Calculated properties

* MoNbN₂ (space group P4/mmm): PBEsol density of electronic states g(E) within roughly 0.2 eV on either side of the Fermi level 0.605 states/eV per atom, total energy with respect to the P-6m2 structure 86.92 meV/atom
* MoRu₂Al (space group Fm-3m), at 9 GPa: revPBE density of electronic states g(E) within roughly 0.2 eV on either side of the Fermi level 0.912 states/eV per atom, average Fermi velocity 2.476 10⁵ m/s
* BaPdCdCu (space group F-43m): LDA (VWN) density of electronic states g(E) within roughly 0.2 eV on either side of the Fermi level 0.419 states/eV per atom, average Fermi velocity 6.277 10⁵ m/s
* C15 TaCo2 (space group Fd-3m), +3.6% uniaxial strain along [001]: LDA density of electronic states g(E) within roughly 0.2 eV on either side of the Fermi level 1.561 states/eV per atom, DOS spin polarization near EF -14.27 %, largest local magnetic moment (spin contribution) 0.262 Bohr magnetons
* PdAuBi₈ (space group C222): PBEsol density of electronic states g(E) within roughly 0.2 eV on either side of the Fermi level 0.568 states/eV per atom
* rock-salt HfC (space group Fm-3m): PBEsol density of electronic states g(E) within roughly 0.2 eV on either side of the Fermi level 0.144 states/eV per atom, Hill shear modulus 193.5 GPa, aggregate Young's modulus Y (VRH) 463.4 GPa, elastic stiffness c11 547.1 GPa, elastic stiffness c12 109.3 GPa, elastic stiffness c44 178.2 GPa; vs experiment: shear modulus 193 GPa (300 K), Young's modulus 424 GPa (rock salt), C11 500 GPa (B1 NaCl, 298 K), C12 114 GPa (B1 NaCl, 298 K), C44 180 GPa
* FeCo₄ (space group I4/mmm), +2% uniaxial strain along [100], other dimensions held: PBE density of electronic states g(E) within roughly 0.2 eV on either side of the Fermi level 0.944 states/eV per atom, DOS spin polarization near EF -61.86 %, largest local magnetic moment (spin contribution) 2.525 Bohr magnetons
* TlGaAs₂ (space group P4/mmm): PBE density of electronic states g(E) within roughly 0.2 eV on either side of the Fermi level 0.378 states/eV per atom, average Fermi velocity 8.713 10⁵ m/s
* Ba2TiTaO6 (space group P4/mmm): r2SCAN density of electronic states g(E) within roughly 0.2 eV on either side of the Fermi level 0.239 states/eV per atom
* fcc Pt: PBE (remark: doubtful) density of electronic states g(E) within roughly 0.2 eV on either side of the Fermi level 1.865 states/eV per atom
* K2BiNbO6 (space group Pm), on the lattice of K2TaNbO6: PBE (remark: doubtful) density of electronic states g(E) within roughly 0.2 eV on either side of the Fermi level 0.060 states/eV per atom
* Sc₂CO (space group R-3m), +1.6% biaxial strain in the (0001) plane, other dimensions held: LDA density of electronic states g(E) within roughly 0.2 eV on either side of the Fermi level 0.071 states/eV per atom
* Li2FeCoP2 (space group P-4m2), +1% biaxial strain in the (001) plane, other dimensions held: r2SCAN+rVV10 (remark: doubtful: the average over energy may be far from the value at the Fermi level itself, and can even change the other way) density of electronic states g(E) within roughly 0.2 eV on either side of the Fermi level 0.219 states/eV per atom
* PtNiGeSi (space group Pm), at 7.5 GPa: PBEsol density of electronic states g(E) within roughly 0.2 eV on either side of the Fermi level 0.250 states/eV per atom
* V2WCN2 (space group Amm2), +4.5% biaxial strain in the (001) plane: r2SCAN (remark: doubtful) density of electronic states g(E) within roughly 0.2 eV on either side of the Fermi level 0.090 states/eV per atom
* NbWS2Se2, sheet: PBEsol density of electronic states g(E) within roughly 0.2 eV on either side of the Fermi level 0.528 states/eV per atom